{"compound": "spinel Cr2CdS4", "experimental value": "ordered moment 3 μB (normal cubic spinel, single crystal, for Cr, 2 K, SQUID magnetometry)", "method": "WC", "maximum spin magnetic moment on a single atom [μ_B]": 2.835}